Compound; Space group; Case; experiment; Functional; Remark; Result
ordered ZnSe0.5Te0.5; Pmmn; -; -; DFT (LDA); -; density of electronic states g(E) within roughly 0.2 eV on either side of the Fermi level 0.277 states/eV per atom
Ga4NP2Sb; P3m1; uniaxially strained by +1% along [1-100]; -; HISS; -; "density of electronic states g(E) within roughly 0.2 eV on either side of the Fermi level 0.069 states/eV per atom; energy relative to the unstrained structure 0.324 meV/atom; tension-positive uniaxial stress 0.501 GPa"
BaCu2Al; R-3m; +2.25% uniaxial strain along [0001]; -; DFT (PBEsol); -; "density of electronic states g(E) within roughly 0.2 eV on either side of the Fermi level 0.510 states/eV per atom; average v_F 5.743 10⁵ m/s; energy relative to the unstrained structure 2.290 meV/atom; tension-positive uniaxial stress 1.611 GPa"
Si2Ti; P2_1/m; -; -; r2SCAN-L; -; density of electronic states g(E) within roughly 0.4 eV on either side of the Fermi level 0.284 states/eV per atom
ordered Cd0.2Zn0.8Te; R3m; -; -; DFT (r2SCAN); -; frequency of the lowest Γ-point optical mode (negative values denote imaginary frequencies) 26.23 cm^-1
BiCuS2; I-42d; -; -; hybrid DFT (HSE06); -; frequency of the lowest Γ-point optical mode (negative values denote imaginary frequencies) -59.87 cm^-1
Y2ZrIn2; Immm; -; -; LAK; -; density of electronic states g(E) within roughly 0.2 eV on either side of the Fermi level 1.031 states/eV per atom
Ag2AuIn; P4/mmm; -; -; PET-OMat-S (machine-learned potential); -; E_form -0.11 eV atom⁻¹
CaPdAu; Imma; -; -; rev-vdW-DF2; doubtful: it includes the strain energy of another functional's geometry; E_form -0.74 eV atom⁻¹
BaBiRb; P6_3/mmc; -; -; hybrid DFT (HSE06); -; volume 42.6 Å3/atom
Se4VZr; C2/m; -; -; hybrid DFT (HSE06); -; calculated bandgap 0.00 eV
Ge2NiPtTi2; R3m; uniaxially strained by +2% along [0001]; -; SevenNet-l3i5 (machine-learned potential); -; "energy relative to the unstrained structure 2.908 meV/atom; tension-positive uniaxial stress 2.860 GPa"
NbTiMo4; Cmmm; -; -; SevenNet-l3i5 (machine-learned potential); -; B_0 211 GPa
NbO10V3; Pm; -; -; SCAN+rVV10; -; calculated bandgap 1.71 eV
Au5Ti; P-62m; lattice fixed to that of ScAu5; -; HISS; doubtful: the average over energy may be far from the value at the Fermi level itself, and can even change the other way; density of electronic states g(E) within roughly 0.2 eV on either side of the Fermi level 0.521 states/eV per atom
CsNO2; Cm; -; -; DFT (PBEsol); doubtful; directional harmonic mean hole mass ⟨1/m_h*⟩⁻¹ 3.068 m0
alpha-BrNZr; -; -; -; HSE06+D3(BJ); -; calculated bandgap 2.92 eV
C2MoV; R3m; -; -; SevenNet-0 (machine-learned potential); -; "shear modulus (VRH average) 73.67 GPa; VRH-averaged elastic modulus E 204.7 GPa; c11 371.0 GPa; c12 235.5 GPa; c13 283.3 GPa; c33 474.4 GPa"
LiScSe4Zn2; I-42m; under 1.5 GPa pressure; -; SG4; -; calculated min. direct gap 2.203 eV
GaPtV6; Pm-3; -; -; HISS+SOC; -; calculated bandgap 0.00 eV
chalcopyrite MgSiAs2; I-42d; -; band gap 1.83 eV; B1WC; -; calculated bandgap 1.90 eV
Cl6K2RbSc; R-3; -; -; DFT (r2SCAN); -; volume 32.1 Å3/atom
HgZn5S6; C222; -; -; DFT (PBEsol); -; electron effective mass 0.15 m0
CuSiZr; P-6m2; -; -; DFT (r2SCAN); doubtful: two programs disagree under PBEsol; "directionally averaged bare plasma frequency 4.681 eV; intraband plasma energy for polarisation parallel to the basal plane 4.835 eV"